At the GGA-PBEsol level, yttrium nickel phosphide (YNi₂P₂) in I4/mmm shows an enthalpy of formation of -1.13 eV atom⁻¹.
According to LDA, NbCu in P63/mmc (remark: doubtful: it includes the strain energy of another functional's geometry) has an enthalpy of formation of 0.58 eV atom⁻¹.
At the GGA-PBEsol level, SrZn2Sb2 in P-3m1 shows an enthalpy of formation of -0.47 eV atom⁻¹.
According to GGA-PBE, MgHgS2 in P-4m2 has an enthalpy of formation of -0.76 eV atom⁻¹.
In the lab, GaN (P63mc) shows a formation enthalpy of -130 kJ/mol (a quantity whose measured values have been debated). At the LDA level, gallium nitride (GaN) (remark: doubtful: it includes the strain energy of another functional's geometry) shows an enthalpy of formation of -0.81 eV atom⁻¹.
At the GGA-PBE level, Ta2Mo2CN in I-4m2 shows an enthalpy of formation of -0.44 eV atom⁻¹.
According to GGA-PBEsol, tantalum titanium niobium nitride (TaTiNbN₃) in I4mm has an enthalpy of formation of -1.40 eV atom⁻¹.
According to GGA-PBEsol, half-Heusler ZrCoSb in F-43m has an enthalpy of formation of -0.82 eV atom⁻¹.
Measurements on Cu5La (P6/mmm) find a formation enthalpy of -75.7 kJ/mol (298 K). According to GGA-PBE, CaCu5-type Cu₅La has an enthalpy of formation of -0.14 eV atom⁻¹.
At the GGA-PBEsol level, GaInN2 in P-4m2 shows an enthalpy of formation of -0.27 eV atom⁻¹.
At the PET-OMat-S (machine-learned potential) level, BGaInP₃ in P3m1 shows an enthalpy of formation of -0.03 eV atom⁻¹.
At the PET-OMAD-S (machine-learned potential) level, the W-Cu compound WCu in P4/nmm shows an enthalpy of formation of 0.30 eV atom⁻¹.
At the MACE-MPA-0 (machine-learned potential) level, ordered In₀.₅Ga₀.₅Sb in P4/mmm shows an enthalpy of formation of 0.05 eV atom⁻¹.
According to SevenNet-0 (machine-learned potential), molybdenum zirconium nitride (Mo₃ZrN₄) in P6̄m2 has an enthalpy of formation of -0.61 eV atom⁻¹.
Experiment gives BN (P63mc) a formation enthalpy of -262 kJ/mol, or -1.36 eV/atom (w-BN (wurtzitic), 298 K, derived from measured w-BN to h-BN transformation enthalpy, differential scanning calorimetry). At the rev-vdW-DF2 level, w-BN in P63mc shows an enthalpy of formation of -1.34 eV atom⁻¹.
At the GGA-PBEsol level, vacancy-ordered double perovskite Cs2TeCl6 in Fm-3m shows an enthalpy of formation of -1.39 eV atom⁻¹.